Q: What does r²SCAN give for ordered Lu2Si1.5Ge0.5O7 (#6) (remark: without LO-TO splitting)?
A: The highest optical phonon frequency at Γ is 1036 cm⁻¹.

Task: estimate the r²SCAN result for InScTe2 (#194).
Answer: density of states N(E) averaged over approximately EF ± 0.2 eV 0.163 states/eV per atom

Task: estimate the r²SCAN result for strontium plumbate (SrPbO3) (#148) (remark: doubtful).
Answer: hole effective mass mh* harmonically averaged over directions 2.201 m0

Task: estimate the HISS result for BiNi6V (#123).
Answer: atomic volume 12.0 A^3/atom

Task: estimate the r²SCAN result for ClFK2 (#166).
Answer: E_f -2.54 eV/atom

In the lab, unstrained BN (F-43m) shows a thermal conductivity of 760 W/(m K) (300 K). In the lab, unstrained BN (cubic, F-43m) shows a thermal conductivity of 740 W/(m K) (296 K).
Task: estimate the PBEsol result for zincblende boron nitride (uniaxial strain ∥ [111]: -1.5%).
Answer: lowest zone-center optical phonon frequency (negative if imaginary) 1050 cm⁻¹, average lattice thermal conductivity at 300 K 930.2 W/(m K), κ_lat ⊥ c at 300 K 910.8 W/(m K), phonon thermal conductivity along the c-axis at 300 K 969.0 W/(m K) and Tr(κL)/3 at 300 K with zero isotopic mass variance 1939 W/(m K)

Task: estimate the r²SCAN result for O8Sc3Y (#8) (+1.6% equibiaxial strain in (010)).
Answer: static k value 13.3

Q: What does LDA give for η-N2Ti3?
A: The atomic volume is 10.7 A^3/atom.

Task: estimate the HSE06 result for Rb2Ag2TiSe4 (C222).
Answer: calculated bandgap energy 2.16 eV

Task: estimate the HSE06 result for ScRhFeCd (F-43m).
Answer: net spin moment 0.65 μB per atom

Q: What does r²SCAN give for SSe4Sr6Te (#12)?
A: The average of the 6 shortest interatomic distances from the Sr site is 3.157 Å.

Task: estimate the HSE06 result for RbKCa2As2 (P4mm).
Answer: calculated bandgap energy 2.00 eV

Task: estimate the LAK result for WSi (P213).
Answer: atomic volume 14.6 A^3/atom

Q: What does r2SCAN+D3(BJ) give for Mo3N2 (R-3c)?
A: The density of states N(E) averaged over approximately EF ± 0.2 eV is 0.547 states/eV per atom.

Q: What does HSE12s give for ordered Cd0.2Zn0.8S0.6Te0.4 (#160) (P = 4 GPa) (remark: without LO-TO splitting)?
A: The highest optical phonon frequency at Γ is 358 cm⁻¹.

Q: What does PBEsol give for Hg3Zn2Te5 (Imm2) (remark: without LO-TO splitting)?
A: The highest optical phonon frequency at Γ is 178 cm⁻¹.

Task: estimate the r²SCAN result for ordered Hg0.8Mg0.2Se0.8Te0.2 (#44).
Answer: lowest zone-center optical phonon frequency (negative if imaginary) 13.22 cm⁻¹

When WS2 (P63/mmc) at ambient pressure is measured, the volume is 17.68 Å³/atom (diffraction).
Q: What does rev-vdW-DF2 give for tungstenite (tungsten disulfide) (#194) (P = 6 GPa)?
A: The atomic volume is 16.5 A^3/atom.

Q: What does LAK give for Al2CoY (#63)?
A: The density of states N(E) averaged over approximately EF ± 0.2 eV is 0.713 states/eV per atom.

Q: What does HISS give for Ge2MgRu2 (#139) (remark: without LO-TO splitting)?
A: The highest optical phonon frequency at Γ is 311 cm⁻¹.

Q: What does PBEsol give for Sc2RuNi (P4/mmm)?
A: The intrinsic resistivity at 300 K is 6.6 μΩ·cm.

Q: What does r²SCAN give for OTi4 (#221)?
A: The atomic volume is 14.3 A^3/atom.

In the lab, ZrGe2 (Cmcm) shows a volume of 17.78 Å³/atom (diffraction).
Task: estimate the HSE06 result for zirconium digermanide (ZrGe2) (#70).
Answer: atomic volume 17.9 A^3/atom

Q: What does PET-MAD-S 1.6 (machine-learned potential) give for ordered Sr0.5Ca0.5S (#166)?
A: The second-order elastic constant C44 is 43.75 GPa, the Poisson's ratio (Hill) is 0.231, the polycrystalline longitudinal elastic wave velocity vl is 5.772 km s⁻¹, the aggregate shear-wave velocity VS is 3.414 km s⁻¹ and the elastic Debye temperature θD is 383.1 K.

Task: estimate the r²SCAN result for B1 indium arsenide (-4.5% axial strain along [110] at fixed cross-section).
Answer: lowest zone-center optical phonon frequency (negative if imaginary) 102.0 cm⁻¹

Task: estimate the PET-OMAD-S (machine-learned potential) result for ordered In0.5Ga0.5P0.25As0.75 (#156) (uniaxial strain ∥ [0001]: +2.4%).
Answer: atomic volume 25.1 A^3/atom

Task: estimate the PBEsol result for VMo (P4/nmm) (4 + 4 superlattice).
Answer: calculated bandgap energy 0.00 eV

Q: What does PBEsol give for pseudocubic P4Si3 (#215)?
A: The atomic volume is 18.2 A^3/atom.

Q: What does SCAN give for Mo2IrSi3 (P4/mmm) (+3% biaxial strain in the (110) plane)?
A: The density of states N(E) averaged over approximately EF ± 0.2 eV is 0.636 states/eV per atom, the E_strain is 22.68 meV atom⁻¹ and the mean biaxial stress (tension positive) is 8.119 GPa.

Task: estimate the HSE06 result for CuIrLaP2 (#119).
Answer: atomic volume 16.5 A^3/atom

Task: estimate the HSE06 result for SiGe4C (P3m1) (+2.25% uniaxial strain along [1-100], other dimensions held).
Answer: E_strain 4.799 meV atom⁻¹ and uniaxial tensile stress (negative in compression) 3.569 GPa

Q: What does WC give for silicon-III (P = 2 GPa)?
A: The lowest zone-center optical phonon frequency (negative if imaginary) is 144.6 cm⁻¹.